First-principles data

Calculations on TlAsO2 (space group Pbcm) with hybrid DFT (HSE06) yield a theoretical band gap of 3.45 eV.

Calculations on BeSr2O3 (space group No. 15) with hybrid DFT (HSE06) yield a theoretical band gap of 5.20 eV.

With hybrid DFT (HSE06), we obtain for Zn2MgTe3 (space group No. 9) a theoretical band gap of 2.59 eV.

Calculations on silver gallium telluride (space group No. 122) with r²SCAN+rVV10 yield a theoretical band gap of 0.78 eV. Experimentally, it has a band gap of 1.32 eV.